Within PET-MAD-S 1.6 (machine-learned potential), Ge2SnN4 in R3m is found to have a cell volume per atom of 11.0 Å³ per atom.
A neutral interstitial hydrogen atom (H_i) in cubic Ag3CuI4 in P-43m, #215 (32-atom supercell, referenced to the pure elements) was studied in MACE-MPA-0+D3(BJ) (machine-learned potential), where its E_form equals 0.82 eV.
Within PET-OMat-S (machine-learned potential), Al substituting for Ni in PtNiSi2 in Pmn21 (1 in 8) is found to have an energy of substitution of 1.40 eV.
Within PBEsol, tetragonal Ba2ZrSnO6 in P4/mmm, #123 is found to have a calculated largest gap near E_F of 2.352 eV and a calculated electronic gap between occupied and empty levels of 2.352 eV. When BaZr0.5Sn0.5O3 (alloy, Pm-3m) is measured, the band gap is 4.2 eV (UV-vis diffuse reflectance at room temperature).